compound  symmetry  system  measured  theory  theoretical energy band gap [eV]
CaAgSCl  R3m, rhombohedral  -  -  LDA (VWN)  1.53
TaMo5  Cmmm  at 10 GPa  -  DFT-HSE06  0.00
Cd3Hg3Se5Te  P3m1, trigonal  -0.5% (10-10) biaxial strain  -  DFT-HSE06  0.00
In4AlAs3Sb2  R3m, rhombohedral  +1.5% (0001) biaxial strain  -  DFT-r2SCAN  0.00
magnesite (magnesium carbonate)  R-3c, rhombohedral  -  -  DFT-r2SCAN  5.73
Ta2NbRuN4  Pmm2  -  -  HSEsol  0.00
CaCrO4  I41/amd  -  -  r2SCAN+rVV10  2.38
Ta3W4Nb  Pmm2, orthorhombic  -  -  HSEsol  0.00
Sc2AlGaN4  C2/m, monoclinic  +2.4% biaxial strain in (001), no Poisson relaxation  -  mBEEF  1.76
VSi2C3  P3m1, trigonal  -  -  DFT-HSE06  0.00
Au3Ag4  Immm, orthorhombic  uniaxially strained by +1.2% along [010]  -  DFT (LDA)  0.00
NaInBr4  I-4, tetragonal  -  -  HISS+SOC  4.77
PbSn2ZnS4  Cm, monoclinic  -1.5% (100) biaxial strain  -  DFT-HSE06  1.44
Zr3TiBi2P2  P3m1, trigonal  -  -  LAK  0.00
magnesium dioxide (MgO2)  Pnnm, orthorhombic  -  MgO2 (Pa-3): optical gap 4.41 eV (nanostructure, UV-Vis absorption)  revTPSS  3.81
GeSiO4  I41md, tetragonal  -  -  PBE0  6.01
Cd5ZnS4Te2  Cm, monoclinic  -  -  DFT-HSE06  1.33
MgHgZnSe3  P3m1  -1% biaxial strain in the (11-20) plane  -  DFT-r2SCAN  0.72
GeP  P-6m2  -  GeP (C2/m): band gap 0.9 eV  HSE06+D3(BJ)  0.00
Sc4Co  P-1  -  -  DFT-PBEsol  0.00
Li2HfIn3  P4/mmm, tetragonal  -  -  HISS  0.00
Al2BiPTe4  P2/m, monoclinic  -  -  DFT-HSE06  0.00
PtIn2  Fm-3m, cubic  +2.4% biaxial strain in (111), no Poisson relaxation  -  DFT-HSE06  0.00
NaZnAs  P63mc, hexagonal  -  -  DFT-HSE06  1.00